Calculated properties

HfAl2SrO6 [P-6m2] by rMS-RPBEl (remark: doubtful: it includes the strain energy of another functional's geometry) -> formation energy per atom -2.04 eV atom⁻¹
C6H6BFO2 [P21/c] by r2SCAN+D3(BJ) -> volume 9.3 Å^3/atom [measured: volume 9.74 Å³/atom (100 K, diffraction)]
NaO2Br [C2/c] by DFT-PBEsol -> volume 15.5 Å^3/atom
MgCa3Si6 [Pm] by HISS -> volume 24.4 Å^3/atom
K2BaIrO4 [I-4m2], -2% biaxial strain in the (001) plane by DFT-r2SCAN -> maximum atom-resolved spin moment 1.665 μB, strain energy 9.619 meV/atom, average of the two in-plane principal stresses (tension taken as positive) -4.320 GPa
RbPbRhF6 [F-43m], at 4 GPa by OFR2 -> m_h* (harmonic average over directions) 4.693 m₀
Pd4Ge [P4/nbm], constrained to the Au4Ge lattice by DFT-r2SCAN (remark: doubtful) -> mean density of states in a window of roughly ±0.2 eV centred on E_F 0.453 states/eV per atom
GaIn5N2As4 [Cm] by DFT-HSE06 -> computed band gap 0.00 eV
VRbN2 [Fd-3m] by DFT-HSE06 -> computed lowest direct bandgap 1.303 eV, G_H 44.28 GPa, E_VRH 118.2 GPa, elastic tensor component C11 156.5 GPa, elastic tensor component C12 101.0 GPa, elastic tensor component C44 60.50 GPa
Pd3Pt3Ge8 [Pm], Pm order with 75% unlike pairs by PET-OMat-S (machine-learned potential) -> bulk modulus B_0 112 GPa
PdErAs [F-43m] by MS-B86bl -> magnetization M 0.97 μ_B/atom
SnZrLaKO6 [I-4], biaxially strained by -1% in the (110) plane by DFT-r2SCAN -> computed band gap 4.57 eV